DFT (LDA) run on WP (space group I4_1md, no. 109) (remark: doubtful: it includes the strain energy of another functional's geometry) finished: energy relative to the Pnma structure = 7.62 meV/atom
DFT (PBEsol) run on CsAlS2 (space group C2/c, no. 15) finished: transverse speed of sound in a polycrystal = 1.656 km/s, elastic Debye temperature = 176.8 K
rMS-RPBEl run on KAgC2 (space group P4/mmm, no. 123), -2.25% (110) biaxial strain, out-of-plane dimension fixed finished: energy relative to the unstrained cell = 13.40 meV/atom, mean in-plane stress, positive in tension = -3.757 GPa
r2SCAN+rVV10 run on GeSbTe3 (space group R3m, no. 160), uniaxial strain ε = -1.6% along [1-100] finished: mean transverse strain = 0.515 %
vdW-DF2 run on low-cristobalite GaPO4 finished: volume = 15 Å³/atom; vs measured: volume = 13.89 Å³/atom (diffraction)
DFT (PBEsol) run on CsRb5Cl2Br4 (space group C2/m, no. 12) finished: mean electron effective mass = 0.38 m_e
AM05 run on alpha-NiS (space group P63/mmc) finished: calculated band gap = 0.0 eV; vs measured: band gap = 0.15 eV (hexagonal NiAs-type, low-temperature phase, single crystal, optical reflectivity)
DFT (PBEsol) run on TaNbN2 (space group Amm2, no. 38) finished: volume = 10 Å³/atom